Simulation summary

Q: What does DFT-LDA give for a tellurium-for-iodine substitution (1-fold site) in RbC2N2I3 [No. 59] (on 1 of 12 sublattice sites)?
A: The computed max. energy gap near E_F is 2.223 eV and the computed HOMO-LUMO gap is 0.236 eV.

Task: estimate the mBEEF result for neutral antisite tellurium on the selenium sublattice in Ag2CdSiSeTe3 [No. 8] (32-atom simulation cell).
Answer: computed max. energy gap near E_F 0.681 eV and computed HOMO-LUMO gap 0.681 eV

Q: What does HSE06 hybrid DFT give for GeSi5 [No. 3]?
A: The computed max. energy gap near E_F is 1.058 eV and the computed HOMO-LUMO gap is 1.058 eV.

Task: estimate the HSE12 result for β-Y2Si2O7 [C2/m].
Answer: computed max. energy gap near E_F 7.144 eV and computed HOMO-LUMO gap 7.144 eV

Q: What does r2SCAN meta-GGA give for Hg substituting for Cd in cubic perovskite CsCdF3 [Pm-3m] (1 in 7)?
A: The computed max. energy gap near E_F is 3.306 eV and the computed HOMO-LUMO gap is 3.306 eV.

Task: estimate the r2SCAN meta-GGA result for the neutral iodine vacancy in Tl3SeI [No. 194] (30-atom simulation cell).
Answer: computed max. energy gap near E_F 1.337 eV and computed HOMO-LUMO gap 0.000 eV

Q: What does DFT (PBEsol) give for O substituting for H (12-fold site) in Ba2H3Br [P-3m1] (16.7% O)?
A: The computed max. energy gap near E_F is 2.161 eV and the computed HOMO-LUMO gap is 0.000 eV.

Q: What does r2SCAN meta-GGA give for P substituting for O (next to 4 Y) in Y6MoO12 [R-3] (1 in 36)?
A: The computed max. energy gap near E_F is 1.501 eV and the computed HOMO-LUMO gap is 0.466 eV.

Task: estimate the r2SCAN meta-GGA result for Sc2InGaN4 [R3m].
Answer: computed max. energy gap near E_F 1.416 eV and computed HOMO-LUMO gap 1.416 eV

Task: estimate the sX-LDA result for a neutral Sb-on-Y antisite in K2YSbTe4 [P2/m] (32-atom cell).
Answer: computed max. energy gap near E_F 1.414 eV and computed HOMO-LUMO gap 1.414 eV

Q: What does TASK give for the neutral cadmium vacancy (site 2 of 2) in Cd4HfSnO8 [No. 10] (28-atom simulation cell)?
A: The computed max. energy gap near E_F is 2.839 eV and the computed HOMO-LUMO gap is 0.069 eV.

Q: What does rev-vdW-DF2 give for an indium-for-silver substitution (site 1 of 2) in silver orthothiophosphate [No. 31] (on 1 of 12 sublattice sites)?
A: The computed max. energy gap near E_F is 1.389 eV and the computed HOMO-LUMO gap is 1.389 eV.
As measured, undoped Ag3PS4 (Pmn21) has an optical gap of 2.43 eV (at room temperature, by diffuse reflectance).

Q: What does HSE06 hybrid DFT give for a tantalum-for-niobium substitution in potassium metaniobate [No. 38] (on 1 of 8 sublattice sites)?
A: The computed max. energy gap near E_F is 3.592 eV and the computed HOMO-LUMO gap is 3.592 eV.

Task: estimate the HSE06 hybrid DFT result for Cd substituting for In in InAl5As6 [C2] (1 in 4).
Answer: computed max. energy gap near E_F 1.939 eV and computed HOMO-LUMO gap 0.000 eV

Q: What does HSE06 hybrid DFT give for a scandium-for-magnesium substitution in MgMoN2 [No. 194] (on 1 of 8 sublattice sites) (remark: doubtful)?
A: The computed max. energy gap near E_F is 0.894 eV, the total magnetization of the cell is 0.500 Bohr magnetons and the maximum site-projected spin moment is 0.145 Bohr magnetons.

Task: estimate the r2SCAN meta-GGA result for Ag substituting for Mg in BaMgBiF [P4/nmm] (1 in 8).
Answer: computed max. energy gap near E_F 1.286 eV and computed HOMO-LUMO gap 0.000 eV
In experiments on undoped BaMgBiF (LaOAgS-type (1111) tetragonal, P4/nmm), the band gap is 0.9 eV (powder, diffuse reflectance).

Q: What does HSE06 hybrid DFT give for a nickel-for-iron substitution in H2FePO5 [No. 15] (on 1 of 4 sublattice sites) (remark: not the ground state)?
A: The computed max. energy gap near E_F is 2.336 eV, the computed HOMO-LUMO gap is 2.336 eV, the total magnetization of the cell is 16 Bohr magnetons and the maximum site-projected spin moment is 4.178 Bohr magnetons.

Q: What does r2SCANh give for Fe substituting for Ag in AgGaTe2 [I-42d] (1 in 8)?
A: The computed max. energy gap near E_F is 0.753 eV, the computed HOMO-LUMO gap is 0.753 eV, the total magnetization of the cell is 3 Bohr magnetons and the maximum site-projected spin moment is 2.951 Bohr magnetons.
Measurements on undoped AgGaTe2 (chalcopyrite, I-42d) find a band gap of 1.32 eV (300 K).

Q: What does DD-RSH-CAM give for Th2NAsO [No. 156]?
A: The computed max. energy gap near E_F is 1.578 eV and the computed HOMO-LUMO gap is 1.578 eV.

Task: estimate the HSE06 hybrid DFT result for a rhenium-for-magnesium substitution (4-fold site) in dimagnesium silicate [No. 36] (on 1 of 12 sublattice sites) (remark: doubtful).
Answer: computed max. energy gap near E_F 2.183 eV
Experimentally, undoped Mg2SiO4 (forsterite, Pnma) has a band gap of 8.7 eV (300 K, normal-incidence specular reflectance).

Q: What does HSE06 hybrid DFT give for a germanium-for-zinc substitution in Ba2ZnO3 [No. 15] (on 1 of 4 sublattice sites)?
A: The computed max. energy gap near E_F is 3.216 eV and the computed HOMO-LUMO gap is 3.216 eV.

Q: What does revTPSS give for ilmenite-type calcium metastannate?
A: The computed max. energy gap near E_F is 3.281 eV and the computed HOMO-LUMO gap is 3.281 eV.
Experiment gives it a band gap of 4.4 eV (powder, optical absorption).

Task: estimate the DD-r2SCANH result for a neutral copper interstitial in Rb2CdCl2Br2 [No. 139] (35-atom simulation cell) (remark: doubtful: the k-mesh, or the interpolation on it, may be too coarse).
Answer: computed max. energy gap near E_F 3.145 eV

Task: estimate the DD-RSH-CAM result for chalcopyrite copper thiogallate.
Answer: computed max. energy gap near E_F 2.602 eV and computed HOMO-LUMO gap 2.602 eV
Experimentally, it has a band gap of 2.33 eV.

Task: estimate the r2SCAN+SOC result for Sr2Bi2O2Te3 [No. 12].
Answer: computed max. energy gap near E_F 0.756 eV and computed HOMO-LUMO gap 0.756 eV

Task: estimate the r2SCAN+SOC result for V substituting for Ta in Ta2O5 [Pmmn] (6.25% V).
Answer: computed max. energy gap near E_F 1.970 eV and computed HOMO-LUMO gap 1.970 eV
In experiments on undoped Ta2O5 (phase not stated), the band gap is 3.9 eV.

Task: estimate the r2SCAN-L result for a tungsten-for-vanadium substitution in yttrium vanadate [No. 141] (on 1 of 6 sublattice sites).
Answer: computed max. energy gap near E_F 3.097 eV and computed HOMO-LUMO gap 0.000 eV
Experiment gives undoped YVO4 (I41/amd) a band gap of 3.8 eV.

Q: What does r2SCAN meta-GGA give for a scandium-for-copper substitution (site 2 of 2) in Cu3Nb2O8 [No. 2] (doped with 8.33% scandium) (remark: not the ground state)?
A: The computed max. energy gap near E_F is 0.725 eV and the computed HOMO-LUMO gap is 0.000 eV.
Experiment gives Cu3Nb2O8 (P-1) a band gap of 2.5 eV (film, 145 nm, 295 K, UV-vis absorption edge).

Task: estimate the HSE06 hybrid DFT result for a selenium-for-indium substitution in corundum-type diindium trisulfide (doped with 6.25% selenium) (remark: doubtful: the moment doesn't fit the electron count, so bands are partly filled on this k-mesh).
Answer: computed max. energy gap near E_F 1.690 eV, computed HOMO-LUMO gap 0.000 eV, total magnetization of the cell 0.750 Bohr magnetons and maximum site-projected spin moment 0.244 Bohr magnetons
In experiments on undoped In2S3 (β, I41/amd), the band gap is 2.0 eV.

Task: estimate the HSE06 hybrid DFT result for a hafnium-for-titanium substitution (site 1 of 3) in Ti5Pt5Ge2Si3 [No. 44] (doped with 20% hafnium).
Answer: computed max. energy gap near E_F 1.701 eV and computed HOMO-LUMO gap 1.701 eV

Task: estimate the r2SCAN0 result for a calcium-for-cadmium substitution in cinnabar-phase cadmium(II) telluride (doped with 16.7% calcium).
Answer: computed max. energy gap near E_F 2.145 eV and computed HOMO-LUMO gap 2.145 eV
In the lab, undoped CdTe (phase not stated) shows a band gap of 1.5 eV (unstressed).

Task: estimate the r2SCAN+D4 result for neutral antisite cadmium on the indium sublattice in spinel cadmium indium selenide (28-atom simulation cell).
Answer: computed max. energy gap near E_F 0.752 eV and computed HOMO-LUMO gap 0.000 eV
Experimentally, undoped CdIn2Se4 (P-42m) has a band gap of 1.55 eV (photocurrent spectral response in a photoelectrochemical cell).